Computed values

formula & space group & case & method & remark & highest-frequency Γ mode without LO–TO splitting [cm⁻¹] & experimental value \\
\hline
Ag2 Mg1 Sc3 & P4/mmm, no. 123 & - & hybrid DFT (HSE06) & without LO-TO splitting & 259 & - \\
In6 Si5 & R-3c, no. 167 & - & DFT-PBEsol & without LO-TO splitting & 405 & - \\
Ca1 Mg1 P1 Sb1 Sr1 & Cmc21, no. 36 & - & PET-OMAD-S (machine-learned potential) & without LO-TO splitting & 307 & - \\
B1 Dy1 Pt1 Rh2 & P4/mmm, no. 123 & - & PET-OMat-S (machine-learned potential) & without LO-TO splitting & 572 & - \\
Al3 B1 Cr8 & P422, no. 89 & - & MACE-MPA-0 (machine-learned potential) & without LO-TO splitting & 561 & - \\
Br4 O1 Tl1 W1 & C2/m, no. 12 & - & rVV10 & without LO-TO splitting & 474 & - \\
Bi2 S6 Sb1 Sc1 & P1, no. 1 & -2.4% strain applied along the [001] axis & DFT-PBEsol & without LO-TO splitting & 331 & - \\
Cd3 S1 Te3 Zn1 & Pmm2, no. 25 & +2% axial strain along [001] at fixed cross-section & DFT-PBEsol & without LO-TO splitting & 248 & - \\
ZrTi3Si4 & Pm & - & DFT-PBEsol & without LO-TO splitting & 448 & - \\
SrSi2-type barium disilicide & - & +1% (111) biaxial strain & DFT (r2SCAN) & without LO-TO splitting & 345 & BaSi2 (orthorhombic, Pnma): highest zone-centre phonon = 486 cm⁻¹ (film, Raman microscopy) \\
ordered ZrIn0.5Al0.5 & P4/mmm, no. 123 & -0.5% (100) biaxial strain & PET-MAD-S 1.6 (machine-learned potential) & without LO-TO splitting & 310 & - \\
Cd2Hg2ZnSe5 & R3m & +1.2% biaxial strain in the (10-10) plane & DFT-PBEsol & without LO-TO splitting & 211 & - \\
Fe1 Ni1 Pt2 & P4/mmm, no. 123 & +1% (001) biaxial strain & EAM (force field) & without LO-TO splitting & 240 & - \\
As1 H1 Sr1 & P21/m, no. 11 & +0.8% (010) biaxial strain & DFT (r2SCAN) & without LO-TO splitting & 1999 & - \\
As1 La1 O1 Pt1 & P4/nmm, no. 129 & - & MACE-MPA-0 (machine-learned potential) & without LO-TO splitting & 384 & - \\
SrSnO3 & R-3c & - & DFT (r2SCAN) & without LO-TO splitting & 767 & - \\
Ba2 La1 O6 Ta1 & R-3, no. 148 & - & r2SCAN+D3(BJ)-ATM & without LO-TO splitting & 790 & - \\
Al1 Au1 Li1 Sc1 & F-43m, no. 216 & - & DFT-PBEsol & without LO-TO splitting & 380 & - \\
MoS2 & P42/mnm & - & DFT (LDA) & without LO-TO splitting & 495 & MoS2 (P63/mmc): highest zone-centre phonon = 470 cm⁻¹ (300 K, infrared reflectivity) \\
Pb5 Sr1 Te6 & C2/m, no. 12 & +1.5% (010) biaxial strain & DFT (r2SCAN) & without LO-TO splitting & 121 & - \\
Hf2 N4 Ta1 Zr1 & P2/m, no. 10 & - & DFT-PBEsol & without LO-TO splitting & 571 & - \\
Ba2 Mn1 O6 Zr1 & Fm-3m, no. 225 & - & PET-OMat-S (machine-learned potential) & not the ground state; without LO-TO splitting & 688 & - \\
ordered Ge0.25Si0.75 & P2/m, no. 10 & -1.5% (010) biaxial strain & PET-OMat-S (machine-learned potential) & without LO-TO splitting & 501 & Ge0.25Si0.75 (diamond-type random alloy, Fd-3m): highest zone-centre phonon = 502 cm⁻¹ (film, 300 K, Raman scattering) \\
C1 Ta2 Zr1 & Cmmm, no. 65 & +2% (001) biaxial strain & PET-OMat-S (machine-learned potential) & without LO-TO splitting & 684 & - \\